Simulation summary

Q: What does PBEsol give for Ge5SnN8 (I-4)?
A: The volume is 11.9 Å³/atom.

Q: What does vdW-DF-C09 give for BCT-zinc oxide?
A: The volume is 12.2 Å³/atom.
Experiment gives ZnO (P63mc) a volume of 11.80 Å³/atom (diffraction).

Q: What does PBE give for LaMnSbO (P4/nmm) (remark: not the ground state)?
A: The volume is 21.2 Å³/atom.

Q: What does PBE give for ScAlGa6O12 (P1) ((001) plane strained biaxially by -0.75%)?
A: The volume is 11.0 Å³/atom.

Task: estimate the optB88-vdW result for Ba2TiSnO6 (P4/mmm) (+2.4% biaxial strain in the (001) plane).
Answer: volume 14.1 Å³/atom

Task: estimate the CHGNet 0.3.0 (machine-learned potential) result for VNbO4 (Pc).
Answer: volume 11.7 Å³/atom

Task: estimate the MACE-MPA-0 (machine-learned potential) result for HfTiO4 (Pnc2) (+2.4% biaxial strain in the (001) plane).
Answer: volume 11.8 Å³/atom

Task: estimate the PBE result for Cd4SSeTe2 (P2/m).
Answer: volume 25.4 Å³/atom